Simulation summary

crystal	symmetry	method	atomic volume [A^3/atom]	measured
Co5MoTi6	#65	r2SCAN+rVV10	13	-
LaAuO	R-3m	PBEsol	20	-
Zr3O	#163	r2SCAN	18	Zr3O (R-3c): volume = 17.83 Å³/atom (diffraction)
TiTaNi2Al2Si2	Pmm2	HSE06	14	-
NiCo2TiSi2	#31	r2SCAN	12	-
Hf2Co2Au	P4/mbm	PET-OMat-S (machine-learned potential)	16	-
HfFeIr2Co2Ga2	P-4m2	MACE-MPA-0 (machine-learned potential)	14	-
MgYZn	P-62m	r2SCAN	23	-
Al6Co5Pt	#65	PET-OMat-S (machine-learned potential)	12	-
Bi3Ba4Li4Sb	#107	HSE06	32	-
In2Ni12MoV	#139	PET-OMat-S (machine-learned potential)	12	-
AlCuSe2	#160	PBEsol	21	AlCuSe2 (I-42d): volume = 21.54 Å³/atom (diffraction)
Ag3CdSc8	#12	PBEsol	21	-
Mo3Ti2	#166	r2SCAN	16	-
NiAs-type MgSe	-	optB88-vdW	21	-
Ga5AlAu3La3	#8	PET-OMat-S (machine-learned potential)	22	-